Simulation summary

Calculations on Sc2YN3 (Immm) with DFT (PBE) yield a bulk modulus B of 181 GPa.
With MACE-MPA-0 (machine-learned potential), we obtain for ZrCu2Hg (Fm-3m) a bulk modulus B of 120 GPa.
Calculations on monoclinic Co1 Ni2 Si4 Ti1 (Pm) with PET-OMat-S (machine-learned potential) yield a bulk modulus B of 144 GPa.
With PET-MAD-S 1.6 (machine-learned potential), we obtain for tetragonal ordered AlAs₀.₅Sb₀.₅ (P4̄m2) a bulk modulus B of 62 GPa.
Calculations on tetragonal Mo1 O9 Re2 (P4/mmm) with CHGNet 0.3.0 (machine-learned potential) yield a bulk modulus B of 196 GPa.
Experimentally, ZnO (wurtzite, P63mc) has a bulk modulus of 143.58 GPa (single crystal, 293 K, adiabatic, Hill average, ultrasonic pulse). With rigid-ion Morse (force field), we obtain for hexagonal zinc oxide (P6₃mc) a bulk modulus B of 152 GPa.
With PET-OMAD-S (machine-learned potential), we obtain for monoclinic Ge2 Mo1 Si4 W2 (Cm) a bulk modulus B of 200 GPa.
Calculations on monoclinic O8 Ta1 Ti1 V2 (Pm) with MACE-MPA-0 (machine-learned potential) yield a bulk modulus B of 167 GPa.
With PBE+D3(BJ), we obtain for orthorhombic silicon disulfide a bulk modulus B of 17 GPa.
With PET-MAD-S 1.6 (machine-learned potential), we obtain for tetragonal Cu1 Ga2 Zr1 (P4/nmm) a bulk modulus B of 101 GPa.
When TaC (Fm-3m) is measured, the bulk modulus is 330 GPa. With DFT (PBEsol), we obtain for rocksalt tantalum carbide a bulk modulus B of 345 GPa.
Calculations on monoclinic Al2 Ga1 Lu1 O6 (C2/m) with SevenNet-0+D3(BJ) (machine-learned potential) yield a bulk modulus B of 152 GPa.
With PET-OMAD-S+D3(BJ) (machine-learned potential), we obtain for PbSi5N8 (Pm) a bulk modulus B of 161 GPa.
As measured, Co (Fm-3m) has a bulk modulus of 182 GPa (300 K). Calculations on fcc cobalt with DFT (PBE) yield a bulk modulus B of 213 GPa.
With DFT (PBEsol), we obtain for cubic Co3 Ni1 Si8 (Pm3̄m) a bulk modulus B of 190 GPa.
Calculations on GaSc2AlN4 (P2/m) with PET-OMAD-S (machine-learned potential) yield a bulk modulus B of 225 GPa.
With PET-OMAD-S (machine-learned potential), we obtain for BaPdZnAs2 (C2/m) a bulk modulus B of 58 GPa.
With DFT (PBEsol), we obtain for ScGeSe2I (I-4m2) a bulk modulus B of 44 GPa.
Experiment gives CrN (Fm-3m) a bulk modulus of 257 GPa (powder, 300 K, synchrotron X-ray diffraction in a large-volume press). Calculations on rock-salt CrN (Fm-3m) with DFT (PBEsol) (remark: not the ground state; doubtful) yield a bulk modulus B of 192 GPa.
When Au (Fm-3m) is measured, the bulk modulus is 166 GPa (approximate). Calculations on face-centered cubic gold with TPSS yield a bulk modulus B of 177 GPa.
Calculations on tetragonal As1 B2 Sb1 (P4̄m2) with PBEsol+D3(BJ) yield a bulk modulus B of 127 GPa.
With PET-OMat-S (machine-learned potential), we obtain for rhombohedral Fe1 Pd1 (R3̄m) a bulk modulus B of 159 GPa.
With PBE+D3(BJ), we obtain for tetragonal Br2 Cd1 Hg1 I2 (P4̄m2) a bulk modulus B of 14 GPa.
With DFT (PBEsol), we obtain for rhombohedral Al3 O6 Sc1 (R3) a bulk modulus B of 218 GPa.
Calculations on cubic Al2 Fe1 Rh1 (Fm3̄m) with DFT (PBE) yield a bulk modulus B of 190 GPa.
Calculations on cubic In1 N4 Nb3 (Pm3̄m) with MACE-MPA-0 (machine-learned potential) yield a bulk modulus B of 292 GPa.
With MACE-MPA-0 (machine-learned potential), we obtain for Ba2PbSnO6 (P4/mmm) a bulk modulus B of 117 GPa.
Calculations on MnFe (Pm-3m) with r2SCAN meta-GGA yield a bulk modulus B of 127 GPa.
With SevenNet-0 (machine-learned potential), we obtain for Cd2HgTe3 (Imm2) a bulk modulus B of 34 GPa.
Calculations on hexagonal Mo1 S2 Se2 W1 (P6̄m2) with PET-OMAD-S+D3(BJ) (machine-learned potential) yield a bulk modulus B of 78 GPa.
Calculations on monoclinic Mg1 O6 Sn5 (Cm) with SevenNet-l3i5+D3(BJ) (machine-learned potential) (remark: doubtful: the cell is unstable against strain in DFT) yield a bulk modulus B of 36 GPa.
Calculations on rhombohedral Mg3 Se1 Te3 Zn1 (R3m) with PET-MAD-S 1.6 (machine-learned potential) yield a bulk modulus B of 40 GPa.